| Crystal | Symmetry | System | experimental value | Functional | Result |
|---|---|---|---|---|---|
| cupromolybdite (Mo₂Cu₃O₉) | - | - | - | r²SCAN | density 4.51 g/cm³; energy above competing phases 10 meV/atom; cohesive energy 4.98 eV/atom |
| orthorhombic MoUC₂ | Pnma | - | - | PBEsol | magnetic moment 0.0 μB/atom |
| trigonal ordered MoSe₀.₅S₁.₅ | P3m1 | - | - | r²SCAN+rVV10 | density 5.44 g/cm³; energy above competing phases 7 meV/atom; cohesive energy 4.91 eV/atom |
| rhombohedral CdBa₂B₆O₁₂ | R3̄ | - | band gap 4.59 eV (powder, UV-vis-NIR diffuse reflectance) | HSE06 | computed band gap 6.3 eV |
| Hf2N | P-3m1 | (0001) surface | - | r²SCAN | surface energy 2.4 J/m2 |
| (1̄11)-oriented triclinic Al₂₀Gd₁₂O₄₇S surface | P1 | - | - | r²SCAN | surface energy 1.4 J/m2 |
| monoclinic V₃SrO₈ | C2/m | - | - | HSE06 | formation energy -2.7 eV/atom |
| ScPt2B | P6222 | (20-21) surface | - | r²SCAN | surface energy 1.9 J/m2 |
| (131)-oriented monoclinic YLa₂O₃ surface | C2/m | - | - | r²SCAN+rVV10 | surface energy 1.1 J/m2 |
| tetragonal Al₃Co₄Ta | I4/mmm | - | - | r²SCAN | magnetic moment 0.3 μB/atom |
| tetragonal Al₈FeY₂ | P4/mmm | - | - | r²SCAN, from the Fermi surface | mean plasma frequency 3.30 eV |
| hexagonal AlCa₃N₃ | P6₃/m | - | - | r²SCAN | shear modulus 54 GPa; Young's modulus 133 GPa |